Within LAK, intermetallic RuCu2 (space group P-3m1) is found to have a computed band gap Eg of 0.00 eV. Within HSE12s, In2Ga2Te3S (space group Cmmm) (remark: doubtful: it includes the strain energy of another functional's geometry) is found to have an energy relative to the Fmm2 ordering of 1.655 meV atom⁻¹. intermetallic AuNiGa2 (space group P3m1) was studied in PET-OMat-S (machine-learned potential), where its elastic modulus C11 equals 91.21 GPa, its elastic modulus C12 equals 87.45 GPa, its elastic modulus C13 equals 79.76 GPa, its elastic modulus C33 equals 146.8 GPa and its elastic modulus C44 equals -16.58 GPa. Within SOGGA, MgIrRhAl (space group F-43m) is found to have an E_form of -0.69 eV atom⁻¹. Within DFT-r2SCAN, In2AsAl2P5 (space group I-4m2) is found to have a mass per unit volume of 3.752 g/cm3, a ⟨dNN⟩ of 2.429 Å, a lattice parameter a of 4.167 Å, a c-axis lattice parameter of 26.18 Å and an As-site bond length averaged over the 4 nearest neighbours of 2.356 Å. Cd4OS3 (space group Pmn2_1) (-1.5% [100] uniaxial strain) was studied in DFT-r2SCAN, where its directionally averaged hole effective mass (harmonic mean) equals 0.381 m0, its energy relative to the unstrained structure equals 0.774 meV atom⁻¹ and its uniaxial normal stress (compression negative) equals -0.730 GPa. Within r2SCAN+D3(BJ), tin ditelluride (space group R-3m) is found to have a bulk modulus of 31 GPa. Sr2MgPd4Sb3 (space group P-4m2) (+3.6% biaxial strain in the (100) plane) was studied in DFT-PBEsol, where its density of states within about 0.2 eV of the Fermi energy equals 0.456 states/eV per atom and its mean in-plane stress σ∥ (positive = tensile) equals 4.609 GPa. GePtO4 (space group I41md) was studied in TM, where its E_form equals -1.18 eV atom⁻¹. LaPd2Zn2 (space group I4/mmm) was studied in DFT-r2SCAN, where its density of states within about 0.2 eV of the Fermi energy equals 0.461 states/eV per atom. Within AM05, MgZnPt6 (space group Fm-3m) is found to have a density of states within about 0.2 eV of the Fermi energy of 0.899 states/eV per atom. intermetallic Zr3In (space group P6_3/mmc) was studied in DFT-PBEsol, where its E_form equals -0.28 eV atom⁻¹. Within BEEF-vdW, silver molybdenum bromide (Ag2MoBr6) (space group R-3) (+1% [11-20] uniaxial strain) is found to have a magnetic moment of 0.22 μB per atom. Within HSE06+D3, AlIn3Br12 (space group C2) (+2.4% biaxial strain in the (100) plane) is found to have a computed minimum direct energy gap of 3.818 eV, an energy relative to the unstrained structure of 6.360 meV atom⁻¹ and a mean in-plane stress σ∥ (positive = tensile) of 1.202 GPa. Bi2TeO6 (space group Cmce) (at 9 GPa) was studied in PET-OMat-S (machine-learned potential), where its volume equals 13.0 Å³ per atom. yttrium carbide (YC12) (space group Fm-3m) was studied in RPA@r2SCAN, where its E_form equals 2.05 eV atom⁻¹. hafnium tantalum selenide (HfTaSe4) (space group P-3m1) was studied in rVV10, where its bulk modulus equals 39 GPa. Within DFT-HSE06, magnesium titanium nitride (MgTiN2) (space group I4_1/amd) is found to have an E_form of -1.41 eV atom⁻¹. Within DFT-PBEsol, Ag2CdSiS2Se2 (space group C2) (ε_biax = -0.8% in the (001) plane) is found to have an effective mass of electrons of 0.12 m0. Experiment gives C10H8Cl2F2N2Pt (P-1) at ambient pressure a volume of 11.95 Å³/atom (150 K, diffraction). C10H8Cl2F2N2Pt (space group P-1) (at 1 GPa) was studied in HSE06+D3(BJ), where its volume equals 10.9 Å³ per atom. Mg7S2Se2Te3 (space group R3m) (-0.75% biaxial strain in the (11-20) plane) was studied in DFT-HSE06, where its εzz (z normal to the (11-20) plane) equals 0.675 %. In5PAs4 (space group Imm2) was studied in DFT-PBEsol (remark: without LO-TO splitting), where its top zone-centre optical mode equals 307 cm^-1. Within PET-MAD-S 1.6+D3(BJ) (machine-learned potential), W4Se5O3 (space group Cm) (remark: without LO-TO splitting) is found to have a top zone-centre optical mode of 576 cm^-1. Within DFT-r2SCAN, tin platinum oxide (SnPtO4) (space group Cmmm) (ε_biax = +1.5% in the (100) plane) is found to have a lattice parameter a of 6.507 Å, a lattice parameter b of 6.698 Å, a c-axis lattice parameter of 3.246 Å, a mass per unit volume of 8.868 g/cm3, a ⟨dNN⟩ of 2.019 Å and a minimum first-shell coordination distance d_min of Pt of 1.992 Å. MgCd3S2Se2 (space group R3m) was studied in DFT-HSE06, where its volume equals 26.5 Å³ per atom. Within SevenNet-l3i5 (machine-learned potential), intermetallic LaPdInGa2 (space group Imm2) is found to have a volume of 22.0 Å³ per atom. Within DFT-PBEsol, BaSr2Zn3O6 (space group C2) is found to have a volume of 15.5 Å³ per atom. Within DFT-HSE06, Ni6AgAl2 (space group Fmmm) (remark: doubtful: it relaxed to a cell whose proportions differ from the given one's by over 8%) is found to have an E_form of -0.13 eV atom⁻¹. intermetallic Cu5Al2 (space group I4/mmm) (at 2.5 GPa) was studied in DFT-r2SCAN, where its lattice parameter a equals 2.968 Å, its c-axis lattice parameter equals 19.09 Å, its mass per unit volume equals 7.340 g/cm3 and its ⟨dNN⟩ equals 2.496 Å. Co2BiSbO6 (space group R-3) was studied in WC, where its magnetic moment equals 0.60 μB per atom. Within DFT-PBEsol, a two-dimensional (2D) nanosheet of americium(III) oxybromide (+0.75% in-plane biaxial strain) is found to have a lowest zone-center optical phonon frequency (negative if imaginary) of 64.25 cm^-1. monostrontium ruthenate (space group P6_3mc) (at 10 GPa) was studied in vdW-DF3-opt2, where its density of states within about 0.2 eV of the Fermi energy equals 0.681 states/eV per atom.